First-principles data

PBE+D3(BJ) run on MoWS4 (Pm) finished: mean spacing of the layers = 6.019 Å
PBEsol run on (100)-oriented TiWO4 surface (Pmma), 3.9 Å film finished: work function = 4.5 eV
PBE run on NiIrLaAs2 (Cmme), aluminum dopant on a nickel site (Al_Ni), 1 in 6 finished: lattice constant a = 6.175 Å, lattice constant b = 6.176 Å, lattice constant c = 9.823 Å, mean distance from the doped site to its 4 nearest neighbours = 2.605 Å, change in volume per atom = 1.489 %
HSE06@PBE run on (100)-oriented Ge4Si surface (C2/m), 11.5 Å film, hydrogen-capped finished: calculated band gap = 1.6 eV [experiment: bulk Ge0.8Si0.2 (diamond, random alloy, Fd-3m): band gap 0.85 eV (300 K)]
HSE06@PBE run on cubic diamond (carbon), (111) surface, 4.1 Å film, hydrogen-capped finished: calculated smallest direct gap = 3.836 eV [experiment: bulk C (Fd-3m): smallest direct gap 7.3 eV (ultraviolet reflectance with Kramers-Kronig analysis)]
PBEsol run on (010)-oriented Cd4SSeTe2 surface (Cm), 6.6 Å film finished: mean distance to the nearest neighbour = 2.591 Å, distance between the film's outermost nuclei = 5.030 Å, shortest distance between two atoms = 2.459 Å
PBEsol run on (0001)-oriented Mo2W surface (P-3m1), 5.4 Å film finished: calculated band gap = 0.0 eV
PBEsol run on Rh2CuSe4 (I4_1/amd) (remark: doubtful) finished: density of states within about 0.4 eV of the Fermi level = 0.439 states/eV per atom
r2SCAN+rVV10 run on WMoSe2Te2 (P3m1), Sb substituting for W, 1 in 4 (remark: doubtful: the cell isn't fully relaxed) finished: calculated gap between filled and empty levels = 0.000 eV
PBE+D3(BJ) run on Ta2PdS3Se3 (Cm), atomically thin sheet, 1 layer finished: formation energy = -0.7 eV/atom
HSE06 run on Li8TiO6 (P63cm), neutral O vacancy (next to 6 Li and 1 Ti), 30-atom cell finished: calculated gap between filled and empty levels = 2.768 eV
PBEsol run on AlGa3Zn2O8 (R-3m), neutral zinc vacancy (V_Zn), 28-atom cell finished: mean outward shift of the defect site's first shell of neighbours = 0.085 Å, largest shift of a host atom = 0.096 Å
PBE run on orthorhombic osmium diboride (Pmmn) finished: density of states within about 0.4 eV of the Fermi level = 0.220 states/eV per atom
r2SCAN+D4+SOC run on (101)-oriented Cu6Sr2P5 surface (I4/mmm), 4.1 Å film (remark: doubtful: it includes the strain energy of another functional's geometry) finished: surface energy = 1.1 J/m2
LDA run on Cs3BrI2 (P4/mmm), (110) surface, 12.5 Å film finished: ionization potential = 5.3 eV
LDA run on fcc ruthenium metal finished: lattice constant a = 3.750 Å, density = 12.73 g/cm³, mean distance to the nearest neighbour = 2.652 Å, shortest distance between two atoms = 2.652 Å [experiment: Ru (hexagonal, P63/mmc): density 12.4 g/cm³]
LDA run on gallium antimonide (R3m), silicon dopant on a gallium site (Si_Ga), under -1.5% of biaxial strain in the (111) plane, 1 in 16 (remark: doubtful: it includes the strain energy of another functional's geometry) finished: substitution energy = 1.3 eV
r2SCAN+D3(BJ) run on Zr2SSe3 (Cm), atomically thin sheet, 2 layers (remark: doubtful) finished: ionization potential = 6.0 eV
r2SCAN run on (111)-oriented gold surface, 4.7 Å film (remark: doubtful: it includes the strain energy of another functional's geometry) finished: surface energy = 0.8 J/m2 [experiment: Au (Fm-3m): mean surface energy 1.4 J/m² (solid-vapor)]
r2SCAN run on MgCdS2 (P3m1) (remark: doubtful: it includes the strain energy of another functional's geometry) finished: formation energy = -1.2 eV/atom
PW91 run on (001)-oriented low-temperature Sn2Ni3 surface, 8.2 Å film (remark: doubtful: it includes the strain energy of another functional's geometry) finished: surface energy = 1.3 J/m2
PBEsol run on (110)-oriented B2 ruthenium aluminide surface, 6.3 Å film finished: surface energy = 2.5 J/m2
PBE run on wolframite-type indium tantalate, neutral copper in an interstitial position (Cu_i), 24-atom cell, from the pure elements finished: formation energy = 3.8 eV
r2SCAN run on (110)-oriented cubic lithium sulphide surface, 4.0 Å film finished: ionization potential = 5.4 eV
rev-vdW-DF2 run on GeSb2Se2Te2 (R3m), neutral Sb vacancy (site 2 of 2), 28-atom cell finished: mean outward shift of the defect site's first shell of neighbours = -0.029 Å, largest shift of a host atom = 0.497 Å
r2SCAN run on GaAlN2 (R3m), neutral N vacancy (next to 3 Al and 1 Ga), 28-atom cell finished: mean outward shift of the defect site's first shell of neighbours = -0.016 Å, largest shift of a host atom = 0.051 Å
PW91 run on tetragonal WSi2 (I4/mmm), (001) surface, 7.9 Å film (remark: doubtful: it includes the strain energy of another functional's geometry) finished: surface energy = 2.4 J/m2
PET-OMat-S (machine-learned potential) run on Ti2SiGe (Pmmm), neutral Si-on-Ti antisite (site 2 of 2), 32-atom cell, from the pure elements finished: formation energy = 1.7 eV
rev-vdW-DF2 run on MoWO6 (Pm), atomically thin sheet, 2 layers finished: cleavage energy = 0.3 J/m2
PET-OMat-S (machine-learned potential) run on Nb2CN (Imm2), (100) surface, 6.0 Å film finished: surface energy = 2.6 J/m2
MACE-MPA-0 (machine-learned potential) run on CoAg (R-3m), (11-20) surface, 9.5 Å film finished: surface energy = 0.9 J/m2
PBE run on CoFeMn2 (P4mm), nickel dopant on a cobalt site (Ni_Co), 25% Ni finished: lattice constant a = 2.814 Å, lattice constant c = 5.800 Å, mean distance from the doped site to its 8 nearest neighbours = 2.480 Å, change in volume per atom = 0.350 %